Calculated properties

Y$_{3}$PtLi$_{2}$ intermetallic [P$\bar{3}$m1] by r²SCAN → volume 22.8 Å³ per atom
V$_{6}$CO$_{2}$ [P$\bar{3}$1m] by HISS → volume 10.2 Å³ per atom
PtPdAgGa intermetallic [P4mm] by DFT-LDA → volume 14.6 Å³ per atom
cesium iron fluoride (Cs$_{2}$FeF$_{5}$) [P4/mmm] by r²SCAN+rVV10 → volume 21.2 Å³ per atom
PdS (palladium(II) sulfide) [P6$_{3}$/mmc], ε$_{biax}$ = +2% in the (0001) plane by MACE-MPA-0 (machine-learned potential) → volume 17.0 Å³ per atom [measured: unstrained PdS (P42/m): volume = 17.07 Å³/atom (diffraction)]
ordered Cd$_{0.75}$Hg$_{0.25}$S [Amm2] by HSE → volume 27.0 Å³ per atom
RuIn$_{3}$ intermetallic [P4$_{2}$/mnm], ε$_{biax}$ = +1.5% in the (110) plane by BLYP → volume 25.5 Å³ per atom
TiAlCu$_{3}$ intermetallic [R$\bar{3}$m], ordering with R$\bar{3}$m symmetry, 57% of pairs unlike by SevenNet-0 (machine-learned potential) → volume 13.3 Å³ per atom
gadolinium manganese iridium arsenide (Gd$_{2}$MnIr$_{4}$As$_{3}$) [P$\bar{4}$m2] by r²SCAN → volume 17.7 Å³ per atom
HfTiCo2B6 [C2/m], at 2.5 GPa by GGA-PBEsol → volume 8.5 Å³ per atom
güggenite (Cu$_{2}$MgO$_{3}$) by PET-MAD-S 1.6 (machine-learned potential) → volume 9.9 Å³ per atom [measured: volume = 9.94 Å³/atom (diffraction)]
CsAgC2 [P42/mmc] by r²SCAN → volume 30.2 Å³ per atom
Pb4SSe3 [R-3m] by PET-MAD-S 1.6 (machine-learned potential) → volume 28.9 Å³ per atom
COS [R3m], +2% biaxial strain in the (10-10) plane by r²SCAN+D3(BJ) → volume 21.5 Å³ per atom
C$_{20}$H$_{8}$Cl$_{4}$N$_{2}$ [P2$_{1}$/c] by r²SCAN+D3(BJ) → volume 11.6 Å³ per atom [measured: volume = 11.88 Å³/atom (150 K, diffraction)]
Mg$_{2}$YIn$_{3}$ intermetallic [Cmmm] by SG4 → volume 23.0 Å³ per atom